HgZnO2 (No. 166) by r²SCAN → formation energy -0.96 eV atom⁻¹
gallium(III) sulfide (No. 115) by HSEsol → calculated energy gap 3.37 eV; vs expt.: Ga2S3 (monoclinic, Cc): band gap = 3.05 eV (single crystal, 300 K, thermoreflectance)
FeCo3B4 (Pm) by r²SCAN → K0 294 GPa
Cu7Hf16N16Se12 (No. 160) by r²SCAN → crystal density 9.57 g/cm3, cohesive energy (E_coh) 6.09 eV atom⁻¹, electronic density of states at the Fermi level N(EF) 0.115 per eV per atom
Pd2CuAg (No. 166) by r2SCAN+rVV10 → volume 14.4 Å3/atom
TlTaF8 (No. 42) by r2SCAN+rVV10 → crystal density 6.87 g/cm3, energy above the lowest-energy combination of other phases 1 meV/atom, cohesive energy (E_coh) 4.70 eV atom⁻¹
Mo2Re2O13 (No. 36) by r2SCAN+U+rVV10 → crystal density 5.87 g/cm3, energy above the lowest-energy combination of other phases 29 meV/atom
LiReO3 (No. 204) by r²SCAN → calculated energy gap 0.00 eV
Ti2Co (110) surface (No. 139) by r²SCAN → electron work function 4.02 eV
Sb4Te2Se (No. 166) by r2SCAN+rVV10 → lowest formation energy of an AB + BA antisite defect pair 0.34 eV
Zn4PS2I (No. 82) by HSE → calculated band gap in the presence of spin-orbit coupling 2.64 eV, energy above the lowest-energy combination of other phases 38 meV/atom
Li15W4O20 (P-1) by r2SCAN+U (remark: the magnetic order is undecided) → maximum magnetic moment on an individual atom 0.58 μ_B, volume magnetization μ0M 0.03 T, FM stabilisation energy against the most favourable competing order 0.0 meV per magnetic atom
CaMgZnAs2 (P3m1), interstitial H by the study of a defect (r2SCAN, against HSE06's band edges) → defect formation energy E_f (EF at midgap, most favorable chemical potentials) 1.86 eV
MgPd4 (I4/m) by r²SCAN → volume 15.1 Å3/atom
InCr2Ti3N4 (No. 194) by r²SCAN → K0 205 GPa
Ir2GeSi (P21/c), (20-1) surface by r²SCAN → electron work function 4.89 eV
BaThS4 (No. 4) by rev-vdW-DF2 → formation energy -1.87 eV atom⁻¹
K3BiSe3 (No. 198) by r2SCAN+rVV10 → volume 32.5 Å3/atom; vs expt.: volume = 32.79 Å³/atom (100 K, diffraction)
Sr2TaAs3O12 (No. 162) by HSE → calculated energy gap 5.00 eV
K2V3O8 fresnoite by r2SCAN+U → K0 42 GPa
CsInW2O8 (No. 164) by r²SCAN → volume 20.4 Å3/atom
Ca2HgGa (No. 11) by r²SCAN → net magnetic moment μ 0.00 Bohr magnetons per atom
indium sulfide bromide (0001) surface (No. 160) by r2SCAN+rVV10 → specific surface energy 0.12 J/m^2
chalcopyrite magnesium silicon nitride (102) surface (No. 122) by r²SCAN → specific surface energy 2.38 J/m^2